DFT-PBEsol predicts that Cd4ZnSTe4 (R3m) has a ΔH_f of -0.40 eV/atom.

DFT-PBEsol predicts that Ca6MoWO12 (R-3) (+1% uniaxial strain along [11-20]) has an elastic strain energy of 0.556 meV/atom and a uniaxial stress (tension positive) of 1.457 GPa.

DFT-PBEsol predicts that Cs2Au2HfSe4 (C222) (lattice parameters set to Cs2Ag2HfSe4 values) has a K_0 of 25 GPa.

DFT-HSE06 predicts that BaYCrNiO5 (P4mm) has a calculated E_gap of 0.00 eV.

DFT-r2SCAN predicts that TaAs2 (C2/m) (+2.25% shear strain between [010] and [001]) has an elastic strain energy of 3.021 meV/atom and a shear stress τ of 2.381 GPa.

DFT-HSE06 predicts that Sc2OsCu (P4/mmm) has an elastic stiffness c13 of 74.48 GPa, an elastic stiffness c33 of 128.9 GPa, an elastic stiffness c44 of 59.73 GPa, a Poisson's ratio (Voigt–Reuss–Hill average) of 0.282, a longitudinal wave velocity of the polycrystalline aggregate of 4.712 km s⁻¹ and a polycrystalline shear wave velocity of 2.596 km s⁻¹.

r²SCAN+rVV10 gives Cd2CuC10N4O8H14Cl4 (P-1) a net magnetization of 0.02 μB per atom.

DFT-PBEsol predicts that InSb (R-3m) has an atomic volume of 27.5 Å3/atom. As measured, InSb (F-43m) has a volume of 33.85 Å³/atom (diffraction).

optPBE-vdW gives HfSe2 (Pnma) an atomic volume of 21.3 Å3/atom.

DFT-r2SCAN predicts that SiGeS4 (P1) (remark: doubtful) has a m_h* (harmonic average over directions) of 1.232 m_e.

GW (G0W0@r²SCAN) predicts that LaVO4 (I41/a) has a calculated E_g (direct) of 5.154 eV.

LC-ωPBE predicts that C2H6Se2 (P212121) has a calculated E_g (direct) of 10.05 eV.